MgNi3C (space group Pm-3m) by optB88-vdW → spin magnetic moment of Ni 0.00 μ_B
cubic Ni2MnGa (space group Fm-3m) by AM05 → spin magnetic moment of Ni 0.37 μ_B, spin magnetic moment of Mn 3.18 μ_B [expt.: ordered moment 0.24 μB (L2_1, for Ni, extrapolated to 0 K, polarised neutron scattering), ordered moment 2.74 μB (L2_1, for Mn, extrapolated to 0 K, polarised neutron scattering)]
inverse spinel NiFe2O4 (space group Imma) by r2SCAN+rVV10 → spin magnetic moment of Ni 1.55 μ_B, spin magnetic moment of Fe 3.81 μ_B [expt.: NiFe2O4 (Fd-3m): ordered moment 2.22 μB (for Ni, octahedral site, neutron diffraction); NiFe2O4 (inverse spinel, Fd-3m): ordered moment 4.73 μB (for Fe, octahedral B site, neutron diffraction)]
hexagonal Ni2Mo3O8 (space group P63mc) by BLYP → spin magnetic moment of Ni 1.48 μ_B [expt.: ordered moment 1.1 μB (hexagonal, polar honeycomb M2Mo3O8 type, single crystal, for Ni, 2 K, single-crystal neutron diffraction)]
olivine lithium nickel phosphate by r2SCAN+rVV10 → spin magnetic moment of Ni 1.67 μ_B [expt.: ordered moment 2.2 μB (for Ni, give or take 0.2, at 5 K, by neutron diffraction, on a single crystal)]
cubic Ni2TiIn (space group Fm-3m) by MS2 → spin magnetic moment of Ni 0.04 μ_B, spin magnetic moment of Ti 0.04 μ_B
hexagonal PrNi5 (space group P6/mmm) by LDA (remark: 4f moments left out) → spin magnetic moment of Ni 0.09 μ_B